First-principles data

MACE-MPA-0+D3(BJ) (machine-learned potential) gives K₆OBr₄ (R3̄c) a volume per atom of 32.3 Å³/atom.
optB88-vdW gives HfSSe (P3m1) a volume per atom of 23.6 Å³/atom.
Tersoff (force field) predicts that SiO₂ (Cmcm) ((100) biaxial strain, ε = +0.5%) has a volume per atom of 19.7 Å³/atom. As measured, unstrained SiO2 (P3121) has a volume of 12.58 Å³/atom (diffraction).
DFT (r2SCAN) gives TiSi₃O₈ (I4̄2d) (I4̄ site ordering) a volume per atom of 18.4 Å³/atom.
MS2 gives Y₂ScAlO₆ (P6̄m2) (at a pressure of 3 GPa) a volume per atom of 12.4 Å³/atom.
DFT (PBEsol) predicts that InGa₂As₃ (I4̄m2) ((001) biaxial strain, ε = +0.8%) has a volume per atom of 24.7 Å³/atom.
PET-OMat-S (machine-learned potential) predicts that ZnCdHfGeO₆ (R3) ((0001) biaxial strain, ε = +1.5%) has a volume per atom of 11.6 Å³/atom.
PBE+D3(BJ) predicts that Nb2O5 (P21/m) has a volume per atom of 12.9 Å³/atom. In experiments on Nb2O5 (C2/c), the volume is 11.91 Å³/atom (diffraction).